First-principles data

Q: What does PBEsol+SOC give for Cr<sub>2</sub>PdTe<sub>6</sub> (space group P-31m)?
A: The density of states within about 0.2 eV of the Fermi level is 0.427 states/eV per atom, the largest spin moment on one atom is 2.778 μB and the largest orbital moment on one atom, in size is 0.016 μB.

Task: estimate the DFT-r2SCAN result for neutral V<sub>Hf</sub> (site 1 of 2) in Hf<sub>3</sub>MnN (space group Cmcm) (simulation box of 30 atoms) (remark: doubtful: the cells may be in different spin or electronic states, so their differences needn't come from the stated change).
Answer: density of states within about 0.4 eV of the Fermi level 0.704 states/eV per atom

Task: estimate the DFT-HSE06 result for the (11-20) surface plane of InSnSb (space group R3m) (6.3 Å thin film).
Answer: work function 4.05 eV

Task: estimate the HSE12s result for neutral H<sub>i</sub> in W<sub>3</sub>Ge (space group Pm-3n) (simulation box of 32 atoms).
Answer: density of states within about 0.4 eV of the Fermi level 0.377 states/eV per atom

Q: What does r2SCAN+SOC give for the (010) surface plane of CaGa<sub>4</sub> (space group C2/m) (12.1 Å thin film)?
A: The work function is 4.00 eV.

Task: estimate the DFT-HSE06 result for the (11-20) surface plane of HgZn<sub>4</sub>S<sub>3</sub>Te<sub>2</sub> (space group R3m) (6.1 Å thin film).
Answer: calculated smallest direct gap 2.568 eV

In the lab, bulk TiSi (Pnma) shows a band gap of 0 eV (metallic, no gap).
Task: estimate the DFT (LDA) result for the (010) surface of TiSi (space group Cmcm) (9.3 Å film).
Answer: calculated band gap 0.00 eV

Q: What does DFT-HSE06 give for a (100)-oriented film of Rb<sub>2</sub>NbO<sub>3</sub>F (t ≈ 10 Å, outermost Rb atoms replaced with Cs)?
A: The calculated band gap is 1.76 eV.

Q: What does DFT-r2SCAN give for Bi substituting for Ti (3-fold site) in Ti2Mo2S7Te (space group P3m1) (1 in 8)?
A: The density of states within about 0.4 eV of the Fermi level is 0.305 states/eV per atom, the spin polarisation near the Fermi level is 7.21 % and the largest spin moment on one atom is 0.302 μB.

Task: estimate the N12 result for Pb substituting for Sb (4-fold site) in Ca2Rh4InSb3 (space group C222) (1 in 9) (remark: doubtful: it includes the strain energy of another functional's geometry).
Answer: substitution energy 1.15 eV

Task: estimate the PET-MAD-S 1.6 (machine-learned potential) result for the (101) surface plane of scheelite-type LuVO<sub>4</sub> (9.0 Å thin film).
Answer: surface energy 1.14 J/m²

Task: estimate the DFT (LDA) result for neutral Te<sub>Se</sub> in Ge<sub>6</sub>S<sub>3</sub>SeTe<sub>2</sub> (space group Pm) (simulation box of 48 atoms).
Answer: calculated widest gap near the Fermi level 0.430 eV and calculated gap between filled and empty levels 0.430 eV

As measured, Sr2SnO4 (Cmce) has an optical gap of 4.6 eV (roughly, at an unstated temperature, by optical absorption).
Q: What does GW (G0W0@HSE06) give for Sr<sub>2</sub>SnO<sub>4</sub> (space group Pbam)?
A: The calculated widest gap near the Fermi level is 4.756 eV and the calculated gap between filled and empty levels is 4.756 eV.

Q: What does DFT-HSE06 give for a neutral Sn vacancy (site 7 of 7) in Sn7Ge9 (space group P3m1) (48-atom cell)?
A: The calculated gap between filled and empty levels is 0.000 eV.

Task: estimate the BEEF-vdW result for the (110) surface plane of MgRuNiGa (space group F-43m) (4.2 Å thin film).
Answer: density of states within about 0.2 eV of the Fermi level 1.229 states/eV per atom

Task: estimate the DFT-HSE06 result for Ta<sub>Nb</sub> (site 1 of 2) in ZrNb<sub>2</sub>MoS<sub>8</sub> (space group P3m1) (substitution level 1/6) (remark: doubtful: it includes the strain energy of another functional's geometry).
Answer: substitution energy -0.02 eV

Task: estimate the DFT-r2SCAN result for the (100) surface of SrScP (space group P4/nmm) (4.2 Å film).
Answer: calculated band gap 0.00 eV

Task: estimate the r2SCAN+D3(BJ)-ATM result for neutral V<sub>Y</sub> (site 2 of 2) in Y<sub>3</sub>TaPt<sub>12</sub> (space group P4/mmm) (32-atom cell, μ<sub>i</sub> = μ<sub>i</sub>(pure element)).
Answer: formation energy 5.76 eV

Task: estimate the PBEsol+SOC result for the (001) surface plane of HfTiCu (space group P4/nmm) (10.6 Å thin film).
Answer: density of states within about 0.2 eV of the Fermi level 1.361 states/eV per atom

Task: estimate the DFT-PBEsol result for Zn substituting for Ga in Fe2CoGaC (space group P2/m) (1 in 6).
Answer: density of states within about 0.4 eV of the Fermi level 0.935 states/eV per atom, spin polarisation near the Fermi level -35.97 %, net spin moment of the cell 13.17 μB and largest spin moment on one atom 1.082 μB

Task: estimate the DFT-r2SCAN result for Au<sub>Si</sub> in Ta<sub>2</sub>Si (space group I4/mcm) (substitution level 1/8).
Answer: density of states within about 0.4 eV of the Fermi level 0.553 states/eV per atom

Q: What does rVV10 give for a sheet of Pt2SSe3 (space group Pm) (1 layer)?
A: The cleavage energy is 0.50 J/m².

Task: estimate the AM05 result for a neutral Pd vacancy in SrPd2Au4 (space group I4/mmm) (28-atom cell).
Answer: density of states within about 0.4 eV of the Fermi level 0.359 states/eV per atom

Q: What does MACE-MPA-0+D3(BJ) (machine-learned potential) give for neutral v<sub>K</sub> in KVCl<sub>6</sub> (space group F-43m) (32-atom cell, μ<sub>i</sub> = μ<sub>i</sub>(pure element))?
A: The formation energy is 4.58 eV.

Q: What does PET-OMat-S (machine-learned potential) give for the (100) surface plane of Tb<sub>2</sub>Co<sub>2</sub>Al (space group Immm) (8.1 Å thin film)?
A: The surface energy is 1.25 J/m².

Task: estimate the DFT-r2SCAN result for the (100) surface plane of Zr<sub>2</sub>Zn<sub>3</sub> (space group P4/mbm) (6.5 Å thin film).
Answer: mean distance to the nearest neighbour 2.603 Å, distance between the film's outermost nuclei 5.197 Å and shortest distance between two atoms 2.487 Å

Q: What does DFT-PBEsol give for the (001) surface plane of ScAu<sub>8</sub>Ga<sub>2</sub> (space group C2/m) (6.5 Å thin film)?
A: The mean distance to the nearest neighbour is 2.612 Å, the distance between the film's outermost nuclei is 5.125 Å and the shortest distance between two atoms is 2.493 Å.

Q: What does rMS-RPBEl give for the (001) surface plane of Mg<sub>4</sub>Co (space group C2/c) (11.7 Å thin film) (remark: doubtful)?
A: The work function is 3.22 eV.

Task: estimate the DFT-r2SCAN result for the (010) surface plane of Sr<sub>4</sub>SbBr<sub>5</sub> (space group C2/m) (4.6 Å thin film).
Answer: electron affinity 2.28 eV

Task: estimate the WC result for Rh<sub>8</sub>Pd (space group I4/mmm) (remark: doubtful: it includes the strain energy of another functional's geometry).
Answer: formation energy 0.03 eV per atom

Q: What does DFT-PBEsol give for neutral V<sub>Cu</sub> (next to 4 Ag and 8 Cu) in Ag<sub>6</sub>Cu<sub>5</sub>Al (space group Amm2) (simulation box of 36 atoms)?
A: The density of states within about 0.4 eV of the Fermi level is 0.314 states/eV per atom.

Task: estimate the MACE-MPA-0 (machine-learned potential) result for InGaTe (space group P3m1).
Answer: bulk modulus 26 GPa